Computed values

crystal	symmetry	system	method	remark	result	measured
Cd3Hg2S4Te	Imm2	+1.5% equibiaxial strain in (100)	PBEsol+D3(BJ)	-	computed electronic band gap 0.0 eV	-
BaCa8As6	R-3	-	DFT-r2SCAN	-	V/N 30 Å^3/atom	-
LaBiAl2O6	Imm2	uniaxial strain ε = -3% along [100]	SevenNet-0 (machine-learned potential)	-	lowest optical phonon frequency at Γ (imaginary shown as negative) 17.72 1/cm	-
OsSi2	P4/mmm	-	DFT-PBEsol	-	lowest optical phonon frequency at Γ (imaginary shown as negative) 185.8 1/cm	-
In3Al2As5	R3m	pressure: 1 GPa	SevenNet-l3i5+D3(BJ) (machine-learned potential)	-	V/N 26 Å^3/atom	-
Mg3Hg2Se5	I-4m2	-	DFT-PBEsol	-	θ_D from the mean sound velocity 184.7 K	-
VPd3Au2	Cmmm	-	SevenNet-l3i5 (machine-learned potential)	not the ground state	V/N 16 Å^3/atom	-
B3 MgO	-	-	DFT-PBEsol	-	V/N 12 Å^3/atom	MgO (Fm-3m): volume 9.34 Å³/atom (diffraction)
SrZn	Cmcm	-	SG4	-	V/N 30 Å^3/atom	-
NdRuSi3	I4mm	-	DFT-r2SCAN	without LO-TO splitting	highest Γ-point phonon frequency 396 1/cm	-
InGa6P7	Imm2	+2.4% biaxial strain in the (001) plane	DFT-PBEsol	-	longest Ga–X distance (X = first-shell neighbor) 2.393 angstrom; perpendicular strain ε_⊥ along the (001) normal -2.260 %	-
LaYMn2Co2P4	C222	-	rev-vdW-DF2	doubtful: it includes the strain energy of another functional's geometry	heat of formation -1.0 eV atom⁻¹	-